Mg<sub>3</sub>Y<sub>2</sub>Si<sub>3</sub>N<sub>8</sub> (space group Pm), neutral silicon vacancy defect (site 2 of 2), simulation box of 32 atoms | DFT-r2SCAN | mean outward shift of the defect site's first shell of neighbours: 0.273 Å | largest shift of a host atom: 0.476 Å
ordered Mg<sub>0.375</sub>Zn<sub>0.625</sub>O (space group Pm) | AM05 | volume: 12.0 Å³ per atom
HoBi2O4Cl (space group P4/mmm), Sc substituting for Ho, 1 in 4 | DFT-HSE06 (remark: doubtful) | computed widest gap near the Fermi level: 2.482 eV
Ag5InSn (space group C2/c), Hg substituting for In, 1 in 4 | DFT-r2SCAN | density of states within about 0.4 eV of the Fermi level: 0.252 states/eV per atom
LaBiO<sub>2</sub>Se(110) surface (space group P2<sub>1</sub>/m), 10.3 Å thin film | DFT-PBEsol | computed smallest direct gap: 2.090 eV
CaSnAs<sub>2</sub>O<sub>8</sub> (space group C2/m), neutral arsenic vacancy defect, simulation box of 48 atoms | BLYP | net spin moment of the cell: 1.001 μB | largest spin moment on one atom: 0.339 μB
Ca<sub>2</sub>CdBi<sub>2</sub>(100) surface (space group Cmc2<sub>1</sub>), 9.5 Å thin film | MACE-MPA-0 (machine-learned potential) | surface energy: 0.63 J/m²
CsRbPtC<sub>2</sub> (space group P3m1) | HSE12 | computed smallest direct gap: 2.178 eV
Ti<sub>2</sub>TaW<sub>2</sub>Mo<sub>4</sub>(100) surface (space group C2/m), 6.4 Å thin film | DFT-r2SCAN | density of states within about 0.2 eV of the Fermi level: 0.884 states/eV per atom
GaSn2Bi (space group I-42d) | MACE-MPA-0 (machine-learned potential) | formation energy: 0.06 eV per atom
IrNi5 (space group Cm), (010) surface, 7.6 Å film | DFT-PBEsol | net magnetic moment: 0.66 μB per atom
ordered Co<sub>2</sub>FeSi<sub>0.25</sub>Ge<sub>0.75</sub> (space group Pm-3m) | DFT-PBEsol (remark: doubtful) | spin polarisation near the Fermi level: -55.10 %
ordered Ga<sub>0.375</sub>Al<sub>0.625</sub>As (space group Pm), neutral aluminum vacancy defect (site 3 of 5), simulation box of 32 atoms | rSCAN (remark: doubtful: the moment doesn't fit the electron count, so bands are partly filled on this k-mesh) | computed widest gap near the Fermi level: 1.314 eV | computed gap between filled and empty levels: 0.000 eV
tellurobismuthite (dibismuth tritelluride) | r2SCAN+D3(BJ) | lattice constant a: 4.392 Å | lattice constant c: 31.63 Å [expt.: a = 4.387, c = 30.498 Å (rhombohedral tetradymite, hexagonal setting, powder X-ray diffraction)]
EuHg<sub>3</sub>, (0001) film, thickness ~8 Å, La replacing the outermost Eu atoms | DFT-HSE06 | computed band gap: 0.00 eV
Ge<sub>2</sub>Bi<sub>2</sub>STe<sub>4</sub> (space group R3m), neutral tellurium vacancy defect (next to 3 Ge), simulation box of 36 atoms | DFT-HSE06 | computed widest gap near the Fermi level: 0.630 eV | computed gap between filled and empty levels: 0.059 eV
ordered Mg<sub>0.5</sub>Zn<sub>0.5</sub>O (space group P-42<sub>1</sub>m), neutral oxygen vacancy defect (next to 1 Mg and 3 Zn), relative to the pure elements, supercell of 32 atoms | r2SCAN+D3(BJ) | formation energy: 4.68 eV
MgCdZn2Te4 (space group I-4), neutral Mg vacancy, 40-atom cell | DFT-r2SCAN | mean outward shift of the defect site's first shell of neighbours: -0.195 Å | largest shift of a host atom: 0.200 Å
Zn<sub>3</sub>SSe<sub>2</sub> (space group P3m1), neutral hydrogen at an interstitial site, simulation box of 36 atoms | TM | net spin moment of the cell: 1 μB | largest spin moment on one atom: 0.221 μB
MnIr<sub>7</sub> (space group I4/mmm), neutral manganese vacancy defect, 32-atom simulation cell, Ir-rich chemical potentials | DFT-r2SCAN | formation energy: 1.67 eV
BaMgAg<sub>2</sub>In(100) surface (space group I-4m2), 9.0 Å thin film | DFT-r2SCAN | surface energy: 0.70 J/m²
Nb<sub>5</sub>C<sub>4</sub>N (space group R-3m), neutral carbon vacancy defect (site 2 of 2), simulation box of 40 atoms | GAM | density of states within about 0.4 eV of the Fermi level: 0.406 states/eV per atom
La<sub>4</sub>BBrCl<sub>4</sub>(010) surface (space group C2/m), 8.2 Å thin film | DFT-PBEsol | work function: 2.26 eV
B19 TiAu | DFT-HSE06 | density of states within about 0.4 eV of the Fermi level: 0.529 states/eV per atom | spin polarisation near the Fermi level: -4.59 % | largest spin moment on one atom: 1.124 μB [expt.: ordered moment 0.15 μB (orthorhombic Pmma, for Ti, neutron diffraction)]